tetragonal Sc2MgSi2 (space group P4/mbm) by r2SCAN => ρ_calc 3.037 g/cm^3, mean nearest-neighbour distance 2.600 Å, a-axis lattice constant 6.887 Å, c 3.929 Å, avg. NN distance at the Mg site (4 neighbors) 2.743 Å
tetragonal Ba2SrMgAg2 (space group I4/mmm) by r2SCAN => ρ_calc 4.782 g/cm^3, mean nearest-neighbour distance 3.492 Å, a-axis lattice constant 5.774 Å, c 25.09 Å, average distance from Ba to its 13 nearest neighbors 3.756 Å, average distance from Sr to its 13 nearest neighbors 3.753 Å
monoclinic Ba4TlIn3Sb4 (space group Cm) by PBEsol => ρ_calc 6.005 g/cm^3, mean nearest-neighbour distance 3.139 Å, a-axis lattice constant 24.07 Å, unit-cell parameter b 4.733 Å, c 8.184 Å, angle β between the conventional lattice vectors a and c 109.9 deg
M'-LuTaO4 (space group P2/c) by r2SCAN => ρ_calc 9.718 g/cm^3, mean nearest-neighbour distance 1.972 Å, a-axis lattice constant 5.068 Å, unit-cell parameter b 5.423 Å, c 5.252 Å, angle β between the conventional lattice vectors a and c 96.15 deg; vs experiment: a = 5.237, b = 5.424, c = 5.058 Å (M'-type fergusonite, P2/a, ceramic, P2/a setting, powder XRD, on the paper's own axes); LuTaO4 (phase not stated): density 9.75 g/cm³
antiperovskite Gd3AlC, under biaxial strain of -2.4% in the (001) plane by PBEsol => ρ_calc 7.608 g/cm^3, mean nearest-neighbour distance 2.592 Å, d_min(Gd–first shell) 2.378 Å, d_max from Gd to its first coordination shell 2.465 Å, lattice strain Δd/d_0 of the (001) planes 1.163 %
rhombohedral BaZn2Ni (space group R-3m) by r2SCAN => ρ_calc 6.039 g/cm^3, mean nearest-neighbour distance 2.683 Å, a-axis lattice constant 4.240 Å, c 17.31 Å, avg. NN distance at the Zn site (6 neighbors) 2.529 Å
trigonal Zr3S3SeTe2 (space group P31m) by r2SCAN+D3(BJ) => ρ_calc 4.964 g/cm^3, mean nearest-neighbour distance 2.651 Å, a-axis lattice constant 6.574 Å, c 6.293 Å, avg. NN distance at the Zr site (6 neighbors) 2.699 Å
rhombohedral Pt3In2Te2 (space group R-3m) by r2SCAN => ρ_calc 11.78 g/cm^3, mean nearest-neighbour distance 2.747 Å, a-axis lattice constant 5.733 Å, c 15.90 Å, avg. NN distance at the Pt site (10 neighbors) 2.874 Å
tetragonal Hf4PdAl (space group I422) by PBEsol => ρ_calc 12.14 g/cm^3, mean nearest-neighbour distance 2.752 Å, a-axis lattice constant 6.754 Å, c 5.079 Å, avg. NN distance at the Pd site (2 neighbors) 2.540 Å
monoclinic Sc2CuAgSe4 (space group Cm) by HSE06 => ρ_calc 5.305 g/cm^3, mean nearest-neighbour distance 2.568 Å, a-axis lattice constant 15.05 Å, unit-cell parameter b 3.947 Å, c 6.799 Å, angle β between the conventional lattice vectors a and c 116.5 deg
tetradymite Te2Bi2S by HSE06+D3 => ρ_calc 7.450 g/cm^3, mean nearest-neighbour distance 3.005 Å, a-axis lattice constant 4.239 Å, c 30.30 Å, avg. NN distance at the Bi site (6 neighbors) 3.006 Å; vs experiment: density 7.3 g/cm³ (tetradymite, natural mineral), a = 4.238, c = 29.589 Å (tetradymite)
tetragonal CaPtN (space group P4/mmm) by r2SCAN => ρ_calc 8.335 g/cm^3, mean nearest-neighbour distance 2.122 Å, a-axis lattice constant 3.607 Å, c 3.815 Å, avg. NN distance at the Pt site (2 neighbors) 1.908 Å